DFT results

GGA-PBEsol run on BiSbIn2O6 (No. 31), uniaxially strained by +2% along [001] finished: static k value = 58.8
PET-MAD-S 1.6 (machine-learned potential) run on Ge2Si5C (Amm2) finished: atomic volume = 18.1 A^3/atom
PBEsol+D3(BJ) run on H6O2ICl (No. 160) finished: electron band mass = 0.36 m_e
GGA-PBEsol run on WCo2 (Fd-3m) (remark: without LO-TO splitting) finished: highest-frequency Γ mode without LO–TO splitting = 431 cm^-1
GGA-PBEsol run on ordered Mg0.25Cd0.75S (No. 160), -3% (10-10) biaxial strain finished: theoretical band gap = 1.29 eV
HSE run on Pb3CdSSe3 (No. 44), -0.5% (001) biaxial strain finished: theoretical band gap = 1.30 eV
HSE03 run on ordered Cd0.25Hg0.75Se (No. 221) (remark: doubtful: the cell and its end members may not have kept one structure) finished: mixing energy relative to CdSe and HgSe in the Fm-3m structure = 2.126 meV/atom
SevenNet-l3i5 (machine-learned potential) run on CaCuF6 (No. 148), -1.6% (0001) biaxial strain (remark: without LO-TO splitting) finished: highest-frequency Γ mode without LO–TO splitting = 484 cm^-1
r²SCAN run on TaTiSi (No. 139) finished: atomic volume = 15.5 A^3/atom
RPA@r²SCAN run on PdO2 (R-3m) finished: formation energy from the elements = -0.35 eV/atom
HSE run on ordered Cd0.8Zn0.2Se0.2Te0.8 (No. 160) finished: theoretical minimum direct band gap = 1.271 eV
PET-OMat-S (machine-learned potential) run on Ga2AlBAs4 (No. 111) finished: bulk modulus K = 74 GPa
GGA-PBEsol run on In2O3 (C2/m), -1.5% uniaxial strain along [100] (remark: without LO-TO splitting) finished: highest-frequency Γ mode without LO–TO splitting = 645 cm^-1 [experimental value: In2O3 (Ia-3): highest zone-centre phonon = 636 cm⁻¹ (at 10 K, by Raman spectroscopy, on a single crystal)]
PET-OMAD-S (machine-learned potential) run on LuBiO3 (No. 148), P = 6 GPa finished: atomic volume = 13.7 A^3/atom
TASK run on M'-yttrium tantalate (No. 13), +1% (100) biaxial strain finished: theoretical band gap = 5.19 eV [experimental value: unstrained YTaO4 (P2/c): band gap = 5.1 eV (powder, absorption edge and luminescence excitation)]
GGA-PBEsol run on Ag3NbO4 (Imm2) finished: ρ = 5.944 g/cm³, mean nearest-neighbour distance = 1.960 Å, lattice constant a = 7.406 Å, b-axis length = 7.467 Å, c-axis length = 4.856 Å, average distance from the Ag site to its first coordination shell = 2.441 Å
GGA-PBEsol run on AcBr2I (No. 63), uniaxially strained by +3% along [010] (remark: without LO-TO splitting) finished: highest-frequency Γ mode without LO–TO splitting = 145 cm^-1
RS-DDH run on Na2ScAsS4 (No. 10), using the Na2ScSbS4 cell parameters finished: theoretical minimum direct band gap = 2.405 eV
HSE run on Nb2MoAu (No. 225) finished: atomic volume = 17.1 A^3/atom
SG4 run on RhCu5 (P4/mmm) finished: atomic volume = 11.8 A^3/atom
r²SCAN+D3(BJ) run on Sc2ZnO4 (No. 160), P = 8 GPa finished: atomic volume = 11.6 A^3/atom
PET-OMat-S (machine-learned potential) run on SSe2 (No. 92) finished: formation energy from the elements = 0.27 eV/atom
r²SCAN run on AgAlSiO4 (No. 82) finished: atomic volume = 13.4 A^3/atom
PET-OMAD-S (machine-learned potential) run on CuAgZnSiS4 (No. 82) finished: lowest zone-center optical phonon frequency (negative if imaginary) = 63.77 cm^-1